- HfC (hafnium monocarbide), (001) thin film, around 12 angstroms thick, outermost hafnium swapped out for niobium: DFT-PBEsol E_vac − EF 3.79 eV
- MoFeP (010) (Pnma), 5.5 Å thick layer: DFT-PBEsol (remark: doubtful) E_vac − EF 4.67 eV
- Sb (antimony), (0001) thin film, around 15 angstroms thick, outermost antimony swapped out for tin: DFT-HSE06 (remark: doubtful: this k-mesh is coarse for a metal) E_vac − EF 4.71 eV
- ZrFePdSi2 (100) (I-4m2), 7.7 Å thick layer: DFT-PBE (remark: doubtful) E_vac − EF 4.33 eV
- FeSe (iron(II) selenide) (P4/nmm), 2D sheet, number of layers: 3: DFT-PBE (remark: doubtful) E_vac − EF 4.33 eV [observed: FeSe (P4/nmm): work function = 5.05 eV (on the (001) face, by laser photoemission, on a cleaved crystal)]
- Si3C (11-20) (P3m1), 5.1 Å thick layer: PBE+D3(BJ) E_vac − EF 5.31 eV
- rock-salt LaAs (Fm-3m), (001) surface, 9.2 Å film: revPBE E_vac − EF 3.35 eV
- HfVSe4 (P2/m), 2D sheet, number of layers: 2: DFT (LDA) E_vac − EF 5.57 eV
- Ga2TeSe, neutral Ga vacancy (next to 1 Ga and 3 Te) in a sheet, 36-atom cell: DFT-PBE (remark: doubtful) E_vac − EF 4.78 eV
- Cu, (001) film, about 11 Å thick, with Pt for the outermost Cu: DFT-PBEsol E_vac − EF 5.76 eV
- Re3Ni (0001) (P63/mmc), 8.7 Å thick layer: optB88-vdW E_vac − EF 5.26 eV
- WSeS (tungsten sulfoselenide), As-on-Se substitution in a sheet, dopant: As, 8.33%: DFT-PBE (remark: doubtful) E_vac − EF 5.14 eV
- W2Cr5 (110) (C2/m), 8.0 Å thick layer: DFT-PBEsol (remark: doubtful) E_vac − EF 4.49 eV
- Zn2PBr (P3m1), sheet, 3 layers: DFT (LDA) (remark: doubtful) E_vac − EF 4.32 eV
- YAl2Ge2 (11-20) (P-3m1), 8.5 Å thick layer: revPBE E_vac − EF 3.87 eV
- Ti2O (dititanium oxide), (10-10) thin film, around 10 angstroms thick, outermost titanium swapped out for silver: PBEsol+U E_vac − EF 3.72 eV